Calculated properties

C$_{19}$H$_{16}$N$_{2}$OS (#1) was studied in r2SCAN+rVV10, where its electron density of states mass equals 4.7 m_e, its effective density of conduction states at 300 K equals 2.6e+20 per cm³, its distance to the next conduction band equals 0.98 eV, its hole mass equals 22 m_e, its hole density of states mass equals 15 m_e and its effective density of valence states at 300 K equals 1.5e+21 per cm³.
MnRh$_{2}$Si (#123) was studied in r²SCAN, where its volume equals 13.2 Å³/atom.
T′-PdLa$_{2}$O$_{4}$ (#139) was studied in HSE06 + SOC, where its effective density of valence states at 300 K equals 1.1e+21 per cm³.
Experimentally, FeCl2·2H2O (C2/m) has a refractive index of 1.605 (at 589 nm, least principal value, optical data). FeCl2·2H2O (C2/m) was studied in r2SCAN+U+rVV10 shifted to the HSE06 gap, where its refractive index at 589 nm (along b) equals 1.70, its refractive index at 589 nm (at 38° from a) equals 1.70 and its refractive index at 589 nm (at 46° from c) equals 1.79.
Sm2Cu3As3 (Pnma) was studied in r²SCAN, where its nearest neighbours (Cu–As) equals 2.44 Å and its nearest neighbours (Sm–As) equals 2.89 Å.
Ru$_{5}$ZrSc$_{2}$Si$_{2}$ (#127) was studied in r²SCAN, where its field gradient Vzz (Sc) equals -1.87 ×10²¹ V/m², its field gradient's asymmetry (Sc) equals 0.85, its quadrupole coupling size (Sc) equals 9.94 MHz, its highest NQR line (Sc) equals 1.97 MHz, its field gradient Vzz (Zr) equals -2.26 ×10²¹ V/m² and its field gradient's asymmetry (Zr) equals 0.00.
Within r²SCAN, Al$_{2}$Cu$_{3}$PdTi$_{2}$ (#115) is found to have an interband ε2 (0.5 eV) of 43, an interband ε2 (0.75 eV) of 32, an interband ε2 (1 eV) of 30, an interband ε2 (1.25 eV) of 28, an interband ε2 (1.5 eV) of 20 and an interband ε2 (2 eV) of 13.
Within r2SCAN+rVV10, Sn$_{2}$Na$_{2}$RbCl$_{7}$ (#44) is found to have a calculated band gap of 2.17 eV.
ScTb$_{2}$K$_{3}$S$_{6}$ (#12) was studied in r2SCAN+rVV10, where its distance to the next valence band equals 0.00 eV.
Within r²SCAN, Ta2Ru5Si (Pbam) is found to have an interband ε2 (0.5 eV) of 62, an interband ε2 (0.75 eV) of 41, an interband ε2 (1 eV) of 34, an interband ε2 (1.25 eV) of 32, an interband ε2 (1.5 eV) of 26 and an interband ε2 (2 eV) of 21.
Mg6Pt5Zn (P2/m) was studied in r²SCAN, where its mean Bader basin volume (Mg) equals 5.3 Å³, its mean Bader basin volume (Pt) equals 27.7 Å³ and its mean Bader basin volume (Zn) equals 18.4 Å³.
Ba2AuSn3 (Fmmm) was studied in r²SCAN, where its electrons per atom (filled shells, Ba 5p) equals 6.0, its band centre from the Fermi level (filled shells, Ba 5p) equals -14.01 eV, its electrons per atom (filled shells, Au 5d) equals 9.7, its band centre from the Fermi level (filled shells, Au 5d) equals -4.70 eV, its electrons per atom (filled shells, Sn 5s) equals 1.5 and its band centre from the Fermi level (filled shells, Sn 5s) equals -7.51 eV.
Within r²SCAN, CoSc$_{3}$Si$_{3}$ (#12) is found to have a shear modulus of 82.7 GPa, a Young's modulus of 201 GPa, a Poisson ratio of 0.21, a density of 3.97 g/cm³, a hydrostatic bulk modulus of 117 GPa and a universal anisotropy index of 0.08.
RbNaTcCl6 (P-31c) was studied in r2SCAN+rVV10 shifted to the HSE06 gap, where its onset of direct absorption at 1 per μm equals 3.50 eV, its calculated onset above band gap equals 0.12 eV, its onset of direct absorption at 10 per μm equals 4.40 eV, its direct absorption at 589 nm equals 0.00 per μm and its efficiency of an ideal solar cell 0.5 μm thick by direct absorption equals 0.9 %.
Within r²SCAN, PtLa (#62) is found to have a nearest neighbours (La–Pt) of 3.00 Å.
SrGa2Ge2 (Pnma) was studied in r²SCAN, where its nearest neighbours (Ga–Ge) equals 2.47 Å and its nearest neighbours (Sr–Ge) equals 3.28 Å.